Within DFT-HSE06, BaSr2PdO5 (Immm) is found to have an electronic contribution to the dielectric constant of 5.12, a refraction index of 2.26, a birefringence of 0.292, a below-bandgap Fresnel reflectance of 0.150 and an electronic polarizability α_e of 19.0 Å³ per formula unit. Within DFT-HSE06, CrXeF6 (P21/c) is found to have an electronic contribution to the dielectric constant of 2.45, a refraction index of 1.57, a birefringence of 0.210, a below-bandgap Fresnel reflectance of 0.049 and an electronic polarizability α_e of 10.2 Å³ per formula unit. Within DFT-HSE06, Ba3Ho4O9 (barium holmium oxide) (R32) is found to have an electronic contribution to the dielectric constant of 3.70, a refraction index of 1.92, a birefringence of 0.024, a below-bandgap Fresnel reflectance of 0.100 and an electronic polarizability α_e of 30.4 Å³ per formula unit. Sr3PtGa10O20 (strontium platinum gallium oxide) (C2/m) was studied in DFT-r2SCAN, where its electronic contribution to the dielectric constant equals 3.54, its ε_0 − ε_∞ equals 10.4, its refraction index equals 1.88, its birefringence equals 0.081, its below-bandgap Fresnel reflectance equals 0.094 and its electronic polarizability α_e equals 48.3 Å³ per formula unit. Within r²SCAN+U and HSE06, CaFeO2Cl (C2/m) is found to have an electronic contribution to the dielectric constant of 3.60, an ε_0 − ε_∞ of 5.91, a refraction index of 1.90, a birefringence of 0.175, a below-bandgap Fresnel reflectance of 0.096 and an electronic polarizability α_e of 9.01 Å³ per formula unit. Within DFT-HSE06, Sr3Si2As4 (C2/c) is found to have an electronic contribution to the dielectric constant of 8.15, a refraction index of 2.85, a birefringence of 0.142, a below-bandgap Fresnel reflectance of 0.232 and an electronic polarizability α_e of 40.5 Å³ per formula unit. Within r²SCAN and r²SCAN+rVV10, LaPS4 (I41/acd) is found to have an electronic contribution to the dielectric constant of 5.23, an ε_0 − ε_∞ of 4.30, a refraction index of 2.29, a birefringence of 0.083, a below-bandgap Fresnel reflectance of 0.153 and an electronic polarizability α_e of 20.6 Å³ per formula unit. Within DFT-HSE06, CuMn2InSe4 (I-42m) is found to have an electronic contribution to the dielectric constant of 6.50, a refraction index of 2.55, a birefringence of 0.020, a below-bandgap Fresnel reflectance of 0.191 and an electronic polarizability α_e of 30.0 Å³ per formula unit. calcite-type NiCO3 was studied in DFT-HSE06, where its electronic contribution to the dielectric constant equals 3.36, its refraction index equals 1.83, its birefringence equals 0.232, its below-bandgap Fresnel reflectance equals 0.087 and its electronic polarizability α_e equals 4.74 Å³ per formula unit. When NiCO3 (R-3c) is measured, the refractive index is 1.721 (at 589 nm, along c, optical examination in visible light). Within DFT-r2SCAN, BaAl2Ti2O8 (barium aluminum titanium oxide) (P-3) is found to have an electronic contribution to the dielectric constant of 2.90, an ε_0 − ε_∞ of 4.75, a refraction index of 1.70, a birefringence of 0.004, a below-bandgap Fresnel reflectance of 0.068 and an electronic polarizability α_e of 19.7 Å³ per formula unit. Within r²SCAN and r²SCAN+rVV10, TlTbS2 (thallium terbium sulfide) (R-3m) is found to have an electronic contribution to the dielectric constant of 6.69, an ε_0 − ε_∞ of 15.2, a refraction index of 2.59, a birefringence of 0.104, a below-bandgap Fresnel reflectance of 0.196 and an electronic polarizability α_e of 16.2 Å³ per formula unit. Sr5Ge2N6 (C2/c) was studied in DFT-HSE06, where its electronic contribution to the dielectric constant equals 4.89, its refraction index equals 2.21, its birefringence equals 0.013, its below-bandgap Fresnel reflectance equals 0.142 and its electronic polarizability α_e equals 30.6 Å³ per formula unit. CaTaSbO6 (P-31c) was studied in DFT-r2SCAN, where its electronic contribution to the dielectric constant equals 3.72, its ε_0 − ε_∞ equals 9.78, its refraction index equals 1.93, its birefringence equals 0.283, its below-bandgap Fresnel reflectance equals 0.101 and its electronic polarizability α_e equals 13.7 Å³ per formula unit. Cu3PSe2S2 (Pmn21) was studied in DFT-r2SCAN, where its electronic contribution to the dielectric constant equals 10.2, its ε_0 − ε_∞ equals 1.41, its refraction index equals 3.19, its birefringence equals 0.135, its below-bandgap Fresnel reflectance equals 0.273 and its electronic polarizability α_e equals 26.9 Å³ per formula unit. Within DFT-HSE06, GaAlP2 (gallium aluminum phosphide) (R3m) is found to have an electronic contribution to the dielectric constant of 8.05, a refraction index of 2.84, a birefringence of 0.005, a below-bandgap Fresnel reflectance of 0.229 and an electronic polarizability α_e of 13.7 Å³ per formula unit. Within DFT-HSE06, Ca2MnCrO6 (calcium manganese chromium oxide) (P-1) is found to have an electronic contribution to the dielectric constant of 6.83, a refraction index of 2.61, a birefringence of 0.074, a below-bandgap Fresnel reflectance of 0.199 and an electronic polarizability α_e of 16.4 Å³ per formula unit. wurtzite ZnO (P63mc) was studied in DFT-HSE06, where its electronic contribution to the dielectric constant equals 3.73, its refraction index equals 1.93, its birefringence equals 0.016, its below-bandgap Fresnel reflectance equals 0.101 and its electronic polarizability α_e equals 2.69 Å³ per formula unit. When it is measured, the electronic permittivity is 3.72, the refractive index is 2.013 (zincite, at 589 nm) and the size of the birefringence is 0.016 (zincite, at 589 nm, natural crystal, 99.63% ZnO). BiScS3 (bismuth scandium sulfide) (R3c) was studied in DFT-r2SCAN, where its electronic contribution to the dielectric constant equals 9.25, its ε_0 − ε_∞ equals 30.3, its refraction index equals 3.04, its birefringence equals 0.099, its below-bandgap Fresnel reflectance equals 0.255 and its electronic polarizability α_e equals 21.0 Å³ per formula unit. SrCa2S3 (strontium calcium sulfide) (Immm) was studied in DFT-r2SCAN, where its electronic contribution to the dielectric constant equals 4.48, its ε_0 − ε_∞ equals 6.75, its refraction index equals 2.12, its birefringence equals 0.002, its below-bandgap Fresnel reflectance equals 0.128 and its electronic polarizability α_e equals 18.9 Å³ per formula unit. Within DFT-r2SCAN, CaMg2WO6 (calcium magnesium tungsten oxide) (R3) is found to have an electronic contribution to the dielectric constant of 3.83, an ε_0 − ε_∞ of 10.6, a refraction index of 1.96, a birefringence of 0.036, a below-bandgap Fresnel reflectance of 0.105 and an electronic polarizability α_e of 13.3 Å³ per formula unit. Within DFT-HSE06, Li2CoSnS4 (lithium cobalt tin sulfide) (Pc) is found to have an electronic contribution to the dielectric constant of 4.74, a refraction index of 2.18, a birefringence of 0.054, a below-bandgap Fresnel reflectance of 0.137 and an electronic polarizability α_e of 22.5 Å³ per formula unit. Within DFT-HSE06, Cs7Au5O2 (cesium gold oxide) (Immm) is found to have an electronic contribution to the dielectric constant of 4.15, a refraction index of 2.04, a birefringence of 0.053, a below-bandgap Fresnel reflectance of 0.117 and an electronic polarizability α_e of 61.4 Å³ per formula unit. AgHf2TeO8 (Cmmm) was studied in r²SCAN and HSE06, where its electronic contribution to the dielectric constant equals 4.80, its ε_0 − ε_∞ equals 12.2, its refraction index equals 2.19, its birefringence equals 0.355, its below-bandgap Fresnel reflectance equals 0.139 and its electronic polarizability α_e equals 19.7 Å³ per formula unit. Within DFT-HSE06, GdZnAsO (P4/nmm) is found to have an electronic contribution to the dielectric constant of 8.59, a refraction index of 2.93, a birefringence of 0.412, a below-bandgap Fresnel reflectance of 0.241 and an electronic polarizability α_e of 12.0 Å³ per formula unit.